Simulation summary

With HSE06 hybrid DFT, we obtain for CdSe4Zn3 (R3m) (3 GPa) an a-axis lattice constant of 4.031 angstrom, a lattice parameter c of 39.99 angstrom, a ρ_calc of 5.529 g/cm³, a mean NN distance of 2.452 angstrom and a mean Se-site bond distance (CN = 4) of 2.481 angstrom. With r2SCAN meta-GGA, we obtain for Hg3MgSSe2Te (Cm) (+1.2% (100) biaxial strain) an a-axis lattice constant of 8.693 angstrom, a lattice constant b of 8.813 angstrom, a lattice parameter c of 7.605 angstrom, a ρ_calc of 6.625 g/cm³, a mean NN distance of 2.591 angstrom and a shortest bond length from Te to its first coordination sphere of 2.801 angstrom. With r2SCAN meta-GGA, we obtain for Hf2CrN3 (Immm) (-1.5% biaxial strain in the (001) plane) an a-axis lattice constant of 3.078 angstrom, a lattice constant b of 4.413 angstrom, a lattice parameter c of 9.467 angstrom, a ρ_calc of 11.65 g/cm³, a mean NN distance of 2.165 angstrom and a shortest bond length from Cr to its first coordination sphere of 2.169 angstrom. Calculations on Be2CdS5Zn2 (R3m) (16 GPa) with r2SCAN meta-GGA yield an a-axis lattice constant of 3.503 angstrom, a lattice parameter c of 44.85 angstrom, a ρ_calc of 4.405 g/cm³, a mean NN distance of 2.115 angstrom, a shortest bond length from Be to its first coordination sphere of 1.989 angstrom and a distance from beryllium to the furthest atom in its first coordination sphere of 2.103 angstrom. With r2SCAN meta-GGA, we obtain for trigonal BaSi2 (P-3m1) (at 0.5 GPa) an a-axis lattice constant of 4.044 angstrom, a lattice parameter c of 5.354 angstrom, a ρ_calc of 4.237 g/cm³, a mean NN distance of 2.722 angstrom, a shortest bond length from Ba to its first coordination sphere of 3.303 angstrom and a distance from barium to the furthest atom in its first coordination sphere of 3.303 angstrom. In the lab, BaSi2 (P-3m1) at ambient pressure shows a = 4.061, c = 5.293 Å (polycrystal, powder XRD). In the lab, BaSi2 (high-pressure form, EuGe2 type, P-3m1) shows a density of 4.26 g/cm³. With HSE06 hybrid DFT, we obtain for InAlGa2As4 (Amm2) an a-axis lattice constant of 4.092 angstrom, a lattice constant b of 8.184 angstrom, a lattice parameter c of 11.60 angstrom, a ρ_calc of 4.968 g/cm³ and a mean NN distance of 2.480 angstrom. Calculations on Ir5Ni (P4/mmm) (-1% (110) biaxial strain) with r2SCAN meta-GGA yield an a-axis lattice constant of 2.707 angstrom, a lattice parameter c of 11.02 angstrom, a ρ_calc of 20.98 g/cm³, a mean NN distance of 2.616 angstrom, a shortest bond length from Ni to its first coordination sphere of 2.550 angstrom and a distance from nickel to the furthest atom in its first coordination sphere of 2.707 angstrom. Calculations on CoHfNiSi3 (R3m) (8 GPa) with r2SCAN meta-GGA yield an a-axis lattice constant of 3.808 angstrom, a lattice parameter c of 19.80 angstrom, a ρ_calc of 7.617 g/cm³, a mean NN distance of 2.312 angstrom, a shortest bond length from Co to its first coordination sphere of 2.293 angstrom and a distance from cobalt to the furthest atom in its first coordination sphere of 2.512 angstrom. With HSE06+D3, we obtain for SSeZr (P21/m) (-1.5% (100) biaxial strain) an a-axis lattice constant of 6.237 angstrom, a lattice constant b of 3.665 angstrom, a lattice parameter c of 6.335 angstrom, a ρ_calc of 4.639 g/cm³, a mean NN distance of 2.579 angstrom and a shortest bond length from Se to its first coordination sphere of 2.664 angstrom. Calculations on vacancy-ordered double perovskite Rb2HfCl6 (Fm-3m) with HSE06 hybrid DFT yield an a-axis lattice constant of 10.34 angstrom, a ρ_calc of 3.381 g/cm³ and a mean NN distance of 2.713 angstrom. With r2SCAN meta-GGA, we obtain for CdHg3S4 (R3m) (at 0.5 GPa) an a-axis lattice constant of 4.174 angstrom, a lattice parameter c of 40.82 angstrom, a ρ_calc of 6.814 g/cm³, a mean NN distance of 2.552 angstrom and a mean S-site bond distance (CN = 4) of 2.554 angstrom. With r2SCAN meta-GGA, we obtain for GaMgRhTi (F-43m) an a-axis lattice constant of 6.202 angstrom, a ρ_calc of 6.816 g/cm³ and a mean NN distance of 2.686 angstrom. With r2SCAN meta-GGA, we obtain for half-Heusler MgPtSb an a-axis lattice constant of 6.288 angstrom, a ρ_calc of 9.113 g/cm³, a mean NN distance of 2.723 angstrom and a mean bond length at the Pt site for 8-fold coordination of 2.723 angstrom. In experiments on MgPtSb (F-43m), a = 6.263 Å (filled zincblende type). With r2SCAN meta-GGA, we obtain for AgSnGaF6 (P3) (-3% biaxial strain in the (0001) plane) an a-axis lattice constant of 5.424 angstrom, a lattice parameter c of 4.689 angstrom and a ρ_calc of 5.703 g/cm³. Calculations on 2H-S2Sn (P-3m1) (uniaxial [11-20] strain of +0.8%) with r2SCAN+D3(BJ) yield an a-axis lattice constant of 3.660 angstrom, a lattice parameter c of 5.931 angstrom, a ρ_calc of 4.390 g/cm³, a mean NN distance of 2.564 angstrom, a shortest bond length from Sn to its first coordination sphere of 2.564 angstrom and a distance from tin to the furthest atom in its first coordination sphere of 2.576 angstrom. Experimentally, unstrained S2Sn (P-3m1) has a = 3.651, c = 5.904 Å (single crystal, vapor transport, 750-700 C, X-ray diffraction) and a density of 4.49 g/cm³. Calculations on Br2CaCl4SbTl (C2) (uniaxial [001] strain of +3%) with r2SCAN meta-GGA yield an a-axis lattice constant of 7.156 angstrom, a lattice constant b of 12.18 angstrom, a lattice parameter c of 7.158 angstrom, a ρ_calc of 3.557 g/cm³, a mean NN distance of 2.772 angstrom and a shortest bond length from Sb to its first coordination sphere of 2.663 angstrom. With r2SCAN meta-GGA, we obtain for KNa2RbSe2 (P4mm) an a-axis lattice constant of 4.810 angstrom, a lattice parameter c of 7.786 angstrom, a ρ_calc of 3.028 g/cm³, a mean NN distance of 3.080 angstrom and a mean bond length at the Se site for 4-fold coordination of 2.923 angstrom. With r2SCAN+rVV10, we obtain for SeSnTeZn (P63mc) an a-axis lattice constant of 4.061 angstrom, a lattice parameter c of 16.65 angstrom, a ρ_calc of 5.454 g/cm³ and a mean NN distance of 2.628 angstrom. Calculations on Al3MoTi2 (P2/m) with r2SCAN meta-GGA yield an a-axis lattice constant of 4.057 angstrom, a lattice constant b of 4.213 angstrom, a lattice parameter c of 5.837 angstrom, a ρ_calc of 4.838 g/cm³, a mean NN distance of 2.700 angstrom and a mean bond length at the Mo site for 12-fold coordination of 2.795 angstrom. With DFT (PBEsol), we obtain for Li3Sb (Fm-3m) an a-axis lattice constant of 6.492 angstrom, a ρ_calc of 3.461 g/cm³, a mean NN distance of 2.811 angstrom and a mean bond length at the Sb site for 8-fold coordination of 2.811 angstrom. Experiment gives it a = 6.56 Å (β, cubic) and a density of 3.34 g/cm³ (β, X-ray density). With r2SCAN+D3(BJ), we obtain for HfPtSe3Te (P3m1) an a-axis lattice constant of 3.800 angstrom, a lattice parameter c of 11.97 angstrom, a ρ_calc of 8.186 g/cm³ and a mean NN distance of 2.628 angstrom. Calculations on BiInO3 (Pna21) (+0.5% (010) biaxial strain) with HSE06 hybrid DFT yield an a-axis lattice constant of 5.966 angstrom, a lattice constant b of 5.584 angstrom, a lattice parameter c of 8.563 angstrom, a ρ_calc of 8.657 g/cm³, a mean NN distance of 2.143 angstrom and a shortest bond length from Bi to its first coordination sphere of 2.145 angstrom. Experimentally, BiInO3 (Pna21) has a = 5.955, b = 5.602, c = 8.386 Å (diffraction, on the paper's own axes). Calculations on MnPSe4 (P-1) with r2SCAN+rVV10 yield an a-axis lattice constant of 3.488 angstrom, a lattice constant b of 6.314 angstrom, a lattice parameter c of 6.117 angstrom, a ρ_calc of 5.224 g/cm³, a mean NN distance of 2.449 angstrom and a mean bond length at the P site for 6-fold coordination of 2.480 angstrom. With r2SCAN+D3(BJ), we obtain for Ga4S2SeTe (Cm) an a-axis lattice constant of 16.44 angstrom, a lattice constant b of 3.768 angstrom, a lattice parameter c of 6.478 angstrom, a ρ_calc of 4.574 g/cm³, a mean NN distance of 2.395 angstrom and a conventional unit cell angle β of 95.85 °.